We ran r2SCAN+rVV10 on the (001) surface of ScPO4·2H2O (P21/c) and found that its E_vac − E_VBM is 7.30 eV.

When a (112̄0) slab of rhombohedral InZnAsS (R3m, #160) is calculated with r2SCAN+rVV10, the E_vac − E_VBM is 5.27 eV.

We ran r2SCAN on the (110) surface of Nb2SbO6F (Imma) and found that its E_vac − E_VBM is 7.20 eV.

When the (11-2) surface of Ca2Mg(BO3)2 (C2/m) is calculated with r2SCAN, the E_vac − E_VBM is 5.52 eV.

When a (100) slab of rock-salt calcium polonide is calculated with r2SCAN+rVV10, the E_vac − E_VBM is 4.67 eV.

When a (100) slab of tetragonal AlLiGeS₄ (I4̄, #82) is calculated with r2SCAN, the E_vac − E_VBM is 6.63 eV.

We ran r2SCAN on a (001) slab of triclinic RaSiO₃ (P1̄, #2) and found that its E_vac − E_VBM is 5.06 eV.

When a (210) slab of orthorhombic AlBa₃F₉ (Pnma, #62) is calculated with r2SCAN, the E_vac − E_VBM is 8.01 eV.

We ran r2SCAN+rVV10 on a (112̄0) slab of trigonal AlZnSbTe (P3m1, #156) and found that its E_vac − E_VBM is 5.05 eV.

We ran r2SCAN on a (101̄4) slab of rhombohedral Al₂ScCON (R3̄m, #166) and found that its E_vac − E_VBM is 3.88 eV.

When a (010) slab of orthorhombic aluminum oxyhydroxide (Cmc2₁, #36) is calculated with r2SCAN+rVV10, the E_vac − E_VBM is 5.97 eV.

We ran r2SCAN on a (100) slab of orthorhombic SnAg₂Se₂S (Cmc2₁, #36) and found that its E_vac − E_VBM is 5.56 eV.

We ran r2SCAN on the (010) surface of CaAlO(BO3) (Ccc2) and found that its E_vac − E_VBM is 6.52 eV.

When a (100) slab of CF-type monocalcium aluminate is calculated with r2SCAN, the E_vac − E_VBM is 3.37 eV.

We ran r2SCAN+rVV10 on the (110) surface of zinc-blende GaAs (F-43m) and found that its E_vac − E_VBM is 5.16 eV. When the (110) surface of GaAs (F-43m) is measured, the ionisation energy is 5.47 eV ((110) face).

When a (100) slab of orthorhombic SnCaSr (Pnma, #62) is calculated with r2SCAN+rVV10, the E_vac − E_VBM is 2.44 eV.